Computed values

[DFT-HSE06] LaGa4Al (Cmcm), (110) surface, 12.9 Å film: calculated band gap = 0.0 eV
[DFT-r2SCAN] PtCu6 (I4/mmm): calculated band gap = 0.0 eV
[DFT-PBEsol] LaCoIr (Imma): calculated band gap = 0.0 eV
[DFT-PBEsol] Hf3RhCo2Al3, (10-10) surface slab, thickness ≈ 12 Å, indices referred to the ordered cell, Nb substituted for the outermost Hf: calculated band gap = 0.0 eV
[DFT (LDA)] Nb2WMo, (110) film, about 9 Å thick: calculated band gap = 0.0 eV
[DFT-HSE06] CoAl6Ge2 (P-62m), (10-10) slab, slab thickness = 5.7 Å: calculated band gap = 0.0 eV
[DFT-r2SCAN] TiMn2O6 (P-31m), (10-10) slab, slab thickness = 16.5 Å (remark: not the ground state): calculated band gap = 0.5 eV
[DFT-HSE06] CsZnInCl6 (P312), (11-20) slab, slab thickness = 9.7 Å: calculated band gap = 4.9 eV
[HSE12+SOC] CaPt3Ga2 (P6/mmm): calculated band gap = 0.0 eV
[TASK] InSbS3 (C2/m), two-dimensional (2D) nanosheet, number of layers: 2: calculated band gap = 1.9 eV
[DFT-PBEsol] HoTlS2 (R-3m) (remark: not the ground state): calculated band gap = 0.0 eV
[DFT-PBEsol] ZrTaAu8 (Cmmm) (remark: doubtful: it relaxed to a cell whose proportions differ from the given one's by over 8%): calculated band gap = 0.0 eV
[DFT-HSE06] Au4Ag3 (Immm), (110) surface, 11.7 Å film: calculated band gap = 0.0 eV
[BLYP] PtPdAgB (R3m), (11-20) slab, slab thickness = 7.7 Å: calculated band gap = 0.0 eV
[DFT (LDA)] NiCu2Zn3 (P4/mmm), (1 0 1) slab, slab thickness = 10.4 Å: calculated band gap = 0.0 eV
[OFR2] Co2N (Pnnm): calculated band gap = 0.0 eV
[DFT-HSE06] Mg3Y3Cu2Ga (P-62m): calculated band gap = 0.0 eV
[LAK] TaNb3Se3S3 (Pm): calculated band gap = 0.0 eV
[HSEsol] La3Rh2CuIn3 (P-62m), (10-10) slab, slab thickness = 13.0 Å: calculated band gap = 0.0 eV
[DFT-HSE06] Y3C2 (P-3m1), (11-20) slab, slab thickness = 7.2 Å: calculated band gap = 0.4 eV
[DFT-HSE06] FrAsSe3 (P21), (100) surface, 4.9 Å film: calculated band gap = 1.3 eV
[DFT-r2SCAN] Cs2CuBrCl6 (I4/mmm), (1 0 0) slab, slab thickness = 15.0 Å: calculated band gap = 0.8 eV
[PBEsol+DMFT] Zr3TiVN5 (Imm2), (0 1 0) slab, slab thickness = 8.9 Å (remark: not the ground state): calculated band gap = 0.0 eV
[evGW@r²SCAN] Sr6Se2Te3S (Cm): calculated band gap = 3.3 eV
[HISS] lithium gallium oxide (I-42d), (1 1 0) slab, slab thickness = 4.7 Å: calculated band gap = 5.0 eV [lab value: bulk LiGaO2 (orthorhombic, Pna21): band gap 5.6 eV]
[DFT-HSE06] SrMgAgSn2 (I-4m2), (100) surface, 6.9 Å film: calculated band gap = 0.0 eV
[HISS] MgNi2Al (Fm-3m), (110) surface, 10.3 Å film: calculated band gap = 0.0 eV
[HSE06+D3] Sc2O2ClBr (Pmm2), sheet, 2 layers: calculated band gap = 4.8 eV
[HISS] SrCuO2 (Cmcm): calculated band gap = 0.0 eV [lab value: optical gap 1.42 eV (roughly, for light polarised along the Cu–O chains, at 300 K, by optical absorption and photoreflectance, on a single crystal)]
[DFT-r2SCAN] In5AlP4Sb2 (Pm) (remark: doubtful: the gap is so narrow that the bands may be crossed or inverted): calculated band gap = 0.1 eV
[r²SCAN+SOC] Mg2LaPt2 (I4/mmm), (1 0 0) slab, slab thickness = 6.1 Å: calculated band gap = 0.0 eV
[DFT-PBEsol] WCr2 (P63/mmc), (10-10) surface, 8.2 Å film: calculated band gap = 0.0 eV